Crystal & Symmetry & Case & Theory & Result & expt. \\
\hline
N8 Si3 Zr3 & No. 146 & S_N (next to 3 Si), 1 of 16 replaced & DFT (PBEsol) & lattice constant a 9.573 Å; lattice constant c 6.611 Å; mean distance from the doped site to its 3 nearest neighbours 2.273 Å; change in volume per atom 7.140 % & - \\
N6 Nb5 Ta1 & No. 8 & Sn_Nb (site 1 of 5), 1 of 15 replaced & r2SCAN meta-GGA & lattice constant a 12.39 Å; lattice constant b 2.976 Å; lattice constant c 7.640 Å; mean distance from the doped site to its 6 nearest neighbours 2.370 Å; change in volume per atom 1.538 % & - \\
K2TaNbO6 & R3m & Zr substituting for Nb, 1 in 4 & DFT (PBE) & lattice constant a 5.748 Å; lattice constant c 14.11 Å; mean distance from the doped site to its 6 nearest neighbours 2.105 Å; change in volume per atom 1.657 % & - \\
Hf1 N5 Ti4 & No. 166 & O_N (site 2 of 3), 5% O-doped & r2SCAN meta-GGA & lattice constant a 3.045 Å; lattice constant c 37.14 Å; mean distance from the doped site to its 6 nearest neighbours 2.252 Å; change in volume per atom 0.120 % & - \\
Ga1 In1 O3 & No. 155 & Hg_Ga, 1 of 8 replaced & DFT (PBEsol) & lattice constant a 5.325 Å; lattice constant c 14.04 Å; mean distance from the doped site to its 6 nearest neighbours 2.274 Å; change in volume per atom 2.495 % & - \\
Bi2 Ca1 Mg2 & No. 164 & - & r2SCAN meta-GGA & lattice constant a 4.747 Å; lattice constant c 7.705 Å & a = 4.73, c = 7.68 Å (diffraction) \\
Ge1 Pd2 Si1 & No. 31 & - & DFT (PBE) & lattice constant a 3.461 Å; lattice constant b 5.828 Å; lattice constant c 6.276 Å; density 8.226 g/cm³; mean distance to the nearest neighbour 2.498 Å; shortest distance between two atoms 2.454 Å & - \\
Si4 Ta1 Ti3 & No. 47 & Nb_Ta, 1 of 4 replaced & DFT (PBEsol) & lattice constant a 3.565 Å; lattice constant b 4.299 Å; lattice constant c 7.554 Å; mean distance from the doped site to its 12 nearest neighbours 2.762 Å; change in volume per atom -0.054 % & - \\